DFT results

DFT-r2SCAN run on Pb6SSeTe4 (Cm), -3% (100) biaxial strain, out-of-plane dimension fixed finished: energy relative to the unstrained cell = 21.14 meV/atom, mean in-plane stress, positive in tension = -3.962 GPa
SCAN run on WC-type ZrTe finished: density of states within about 0.2 eV of the Fermi level = 0.140 states/eV per atom
DFT-HSE06 run on Cu2CdGeS2Te2 (Fmm2), -0.75% uniaxial strain along [001] finished: theoretical smallest direct gap = 0.865 eV
DFT-PBEsol run on Pt2Pd2Co5 (C2/m) finished: magnetic moment = 1.2 μB per atom
r2SCAN+D3(BJ) run on PtNb2S6 (C2/m), -2.4% biaxial strain in the (001) plane finished: longest distance from Nb to its first shell of neighbours = 2.616 Å, strain normal to the (001) plane = 0.673 %
CHGNet 0.3.0 (machine-learned potential) run on B2 NiAl (Pm-3m) finished: bulk modulus = 159 GPa; vs observed: bulk modulus = 166 GPa
PET-MAD-S 1.6+D3(BJ) (machine-learned potential) run on CO2 (P4_2/mnm), at 2 gigapascals finished: volume = 12 Å³ per atom; vs observed: CO2 (Pa-3) at ambient pressure: volume = 14.82 Å³/atom (150 K, diffraction)
rev-vdW-DF2 run on ordered Cd0.5Mg0.5Se (Pmmn) finished: reflectance at 589 nm = 29.62 %, refractive index at 589 nm = 3.267, refractive index at 193 nm = 1.918, extinction coefficient at 193 nm = 1.619
rev-vdW-DF2 run on As6S2Te7 (C2/m) finished: volume = 27 Å³ per atom
DFT-HSE06 run on Ba2CaTcO6 (I4/m) finished: theoretical band gap = 0.0 eV
PBEsol+DMFT run on GdPdSn2 (P4/nmm) finished: largest lasting moment of a d shell in the paramagnet = 0.020 μB, largest instantaneous moment of a d shell = 0.719 μB, mass enhancement of the quasiparticles = 1.006
DFT-PBEsol run on Y2TaNbSn2 (P-4m2) finished: formation energy = -0.5 eV per atom
HSE12s run on omega-phase Ti, +0.5% strain applied along the [0001] axis finished: mean Fermi velocity = 2.111 10⁵ m/s, energy relative to the unstrained cell = 0.455 meV/atom, uniaxial stress, positive in tension = 1.582 GPa
DFT-HSE06 run on Co2PtPd (P4/mmm), spins ferromagnetic finished: theoretical band gap = 0.0 eV
DFT-PBEsol run on Pb4HgO5 (I4/m) finished: median energy of the optical transitions = 3.254 eV
evGW0@r2SCAN run on AgCl3 (R-3m) finished: theoretical band gap = 2.5 eV
DFT (LDA) run on FeAl (Pm-3m) finished: density of states within about 0.2 eV of the Fermi level = 1.148 states/eV per atom, mean Fermi velocity = 3.118 10⁵ m/s, spin polarisation near the Fermi level = -63.27 %, largest spin moment on one atom = 0.646 μB; vs observed: ordered moment = 0 μB (for Fe)
r2SCAN+rVV10 run on Sc2Cu4SiGeC2 (Amm2) finished: formation energy = -0.1 eV per atom
r2SCAN+rVV10+SOC run on C16H11BrO (P1) finished: hole mass (harmonic mean over directions) = 2.482 m_e
DFT-HSE06 run on Ti3Mo4 (I4/mmm) finished: density of states within about 0.2 eV of the Fermi level = 0.735 states/eV per atom, shear modulus (Hill average) = 87.83 GPa, Young's modulus (Hill average) = 227.7 GPa, elastic constant C11 = 390.2 GPa, elastic constant C12 = 96.09 GPa, elastic constant C13 = 112.2 GPa
SevenNet-0 (machine-learned potential) run on BaSr2Ti3O9 (P-3m1), +1.6% strain applied along the [11-20] axis finished: energy relative to the unstrained cell = 2.444 meV/atom, uniaxial stress, positive in tension = 3.888 GPa
EAM (force field) run on Pt7Pd2 (P-62m) finished: elastic constant C44 = 26.19 GPa, Poisson's ratio (Hill average) = 0.420, longitudinal speed of sound in a polycrystal = 3.862 km/s, transverse speed of sound in a polycrystal = 1.433 km/s, elastic Debye temperature = 195.5 K
DFT (LDA) run on LiTlO (C2/m) (remark: doubtful: it includes the strain energy of another functional's geometry) finished: formation energy = -1.3 eV per atom
CHGNet 0.3.0 (machine-learned potential) run on La2Ni4InSi3 (P-4m2), -3% strain applied along the [100] axis finished: volume = 17 Å³ per atom
DFT-PBEsol run on Ti2GaN (R-3m) finished: bulk modulus = 167 GPa; vs observed: Ti2GaN (hexagonal): bulk modulus = 189 GPa (from compression to about 50 GPa)
DFT-PBEsol run on Ca3Mo2O7 (I4/mmm) finished: density of states within about 0.4 eV of the Fermi level = 0.384 states/eV per atom
DFT-r2SCAN run on Pt6GeSi2 (Fmmm), under biaxial strain of -0.8% in the (001) plane finished: density of states within about 0.2 eV of the Fermi level = 0.253 states/eV per atom, energy relative to the unstrained cell = 2.951 meV/atom, mean in-plane stress, positive in tension = -3.530 GPa
GW (G₀W₀@r2SCAN) run on Li2LaSbTe3S (Pm) finished: theoretical band gap = 1.6 eV
PBEsol+SOC run on Mn3GeSn2 (P6/mmm), (0001)-layered antiferromagnetic order finished: magnetic moment = 0.0 μB per atom
EAM (force field) run on MoPt3 (R-3m) finished: bulk modulus = 233 GPa
PET-OMat-S (machine-learned potential) run on Rb3SbSeTe3 (R3m) finished: elastic constant C44 = 5.13 GPa, Poisson's ratio (Hill average) = 0.290, longitudinal speed of sound in a polycrystal = 1.973 km/s, transverse speed of sound in a polycrystal = 1.072 km/s, elastic Debye temperature = 101.2 K
PET-OMat-S (machine-learned potential) run on Mo3Pt2NiSi3 (P3m1) finished: lowest optical phonon at the zone centre (negative if imaginary) = 51.97 cm⁻¹